[LDA] TiSiO4 (space group Cmmm): calculated direct gap E_g,dir = 1.038 eV
[PBE] trigonal Cd2SSe (space group #156): calculated direct gap E_g,dir = 0.710 eV
[PBEsol] Te2SnO6 (space group P21/c), on the lattice of Te2TiO6: calculated direct gap E_g,dir = 3.746 eV
[HSE06@PBE] trigonal Ga2TeSe (space group #156): calculated direct gap E_g,dir = 0.970 eV [expt.: GaTe0.5Se0.5 (alloy, monoclinic, C2/m): band gap = 1.8 eV (nanostructure, photoluminescence)]
[PBEsol] trigonal AlScInN3 (space group #156), same cell size and shape as InGaAlN3: calculated direct gap E_g,dir = 0.918 eV
[GW (G0W0 from PBEsol)] cubic perovskite TiPbO3: calculated direct gap E_g,dir = 3.078 eV
[HSE06@PBE] cubic SrH2 (space group #225): calculated direct gap E_g,dir = 4.047 eV
[PBEsol0] Sc3Ga2AlN6 (space group Cm): calculated direct gap E_g,dir = 4.228 eV